First-principles data

When WS2 (P-6m2) is measured, the optical gap is 2.01 eV (film, 1 layer, A exciton absorption peak). According to rev-vdW-DF2, WS2 [No. 187] (under 0.5 GPa) has a calculated band gap of 1.00 eV.